First-principles data

Y6CoTe2 (space group Amm2), no spin by r²SCAN => volume 27 Å³ per atom
V<sub>3</sub>Co<sub>2</sub>Ru<sub>4</sub>Be<sub>3</sub> (space group P-3m1, no. 164) by r²SCAN => volume 12 Å³ per atom
TlCr<sub>3</sub>V<sub>2</sub>S<sub>8</sub> (space group Cm, no. 8) by r²SCAN => volume 19 Å³ per atom
LiVIr<sub>2</sub> (space group Fm-3m, no. 225) by r²SCAN => volume 13 Å³ per atom
LiPO<sub>2</sub>F<sub>2</sub> (lithium difluorophosphate) (space group C2/m, no. 12) by rev-vdW-DF2 => volume 15 Å³ per atom
MnPdH<sub>2</sub> (space group P4/mmm, no. 123) by r²SCAN => volume 9 Å³ per atom
CsLaCo<sub>2</sub>O<sub>6</sub> (space group Fm-3m, no. 225) by r²SCAN => volume 12 Å³ per atom
Hf<sub>3</sub>TaFe<sub>8</sub> (space group P3m1, no. 156) by r²SCAN => volume 14 Å³ per atom
MoRuP (space group P-62m, no. 189) by r²SCAN => volume 14 Å³ per atom
Pd<sub>5</sub>GeP (space group P4/mmm, no. 123) by r²SCAN => volume 15 Å³ per atom
ZnP<sub>2</sub>O<sub>6</sub> (zinc metaphosphate) (space group I4<sub>1</sub>22, no. 98) by GGA-PBE => volume 29 Å³ per atom [lab value: ZnP2O6 (C2/c): volume = 11.31 Å³/atom (diffraction)]
Li<sub>2</sub>MoO<sub>4</sub> (lithium molybdate) (space group P-1, no. 2) by r²SCAN => volume 13 Å³ per atom [lab value: Li2MoO4 (R-3): volume = 13.49 Å³/atom (150 K, diffraction)]
Ba<sub>2</sub>CaI<sub>6</sub> (space group Fm-3m, no. 225) by r2SCAN+rVV10 => volume 41 Å³ per atom
PbBrCl (lead bromochloride) (space group Pnma, no. 62) by r2SCAN+rVV10 => volume 27 Å³ per atom
TiCuGeSb (space group P4/nmm, no. 129) by r2SCAN+rVV10 => volume 17 Å³ per atom
anatase hafnium oxide (space group I4<sub>1</sub>/amd, no. 141), nonmagnetic calculation by GGA-PBE => volume 14 Å³ per atom [lab value: HfO2 (P21/c): volume = 11.53 Å³/atom (diffraction)]
Ca2La2GaBr5 (space group C2/m) by rev-vdW-DF2 => volume 33 Å³ per atom
KMnO2 (space group C2/m) by GGA-PBEsol => volume 13 Å³ per atom
CsMgNpS<sub>3</sub> (space group Cmcm, no. 63) by r²SCAN => volume 30 Å³ per atom
CsAu (cesium auride) (space group Fm-3m, no. 225) by GGA-PBE => volume 51 Å³ per atom [lab value: CsAu (Pm-3m): volume = 38.60 Å³/atom (293 K, diffraction)]
CoF<sub>4</sub> (cobalt tetrafluoride) (space group Cmce, no. 64) by r2SCAN+U => volume 12 Å³ per atom
Ho<sub>4</sub>OsCu<sub>3</sub> (space group Pmn2<sub>1</sub>, no. 31) by r²SCAN => volume 21 Å³ per atom
Ba<sub>7</sub>Ru<sub>4</sub>O<sub>15</sub>Br<sub>2</sub> (space group R-3m, no. 166) by r²SCAN => volume 18 Å³ per atom [lab value: volume = 18.31 Å³/atom (diffraction)]
La<sub>2</sub>H<sub>5</sub> (space group I4<sub>1</sub>/amd, no. 141) by r²SCAN => volume 13 Å³ per atom
OsNb<sub>4</sub>N<sub>3</sub>H<sub>2</sub> (space group P-6m2, no. 187) by r²SCAN => volume 10 Å³ per atom
La2O2Se (space group Amm2) by GGA-PBE => volume 23 Å³ per atom [lab value: La2O2Se (P-3m1): volume = 20.44 Å³/atom (diffraction)]
LiMgF3 (space group R-3c) by r2SCAN0 => volume 10 Å³ per atom
Ca<sub>3</sub>Bi (space group P6<sub>3</sub>/mmc, no. 194) by GGA-PBE => volume 34 Å³ per atom
TiAuGa (space group P63/mmc) by r²SCAN => volume 16 Å³ per atom
Cs2H17 (space group Pmm2) by r²SCAN => volume 22 Å³ per atom
Na<sub>2</sub>Se (sodium selenide) (space group I4<sub>1</sub>/acd, no. 142) by r2SCAN+rVV10 => volume 24 Å³ per atom [lab value: Na2Se (Fm-3m): volume = 26.31 Å³/atom (diffraction)]
monoclinic potassium hexachlorotellurate by HSEsol => volume 30 Å³ per atom [lab value: K2TeCl6 (Fm-3m): volume = 28.96 Å³/atom (diffraction)]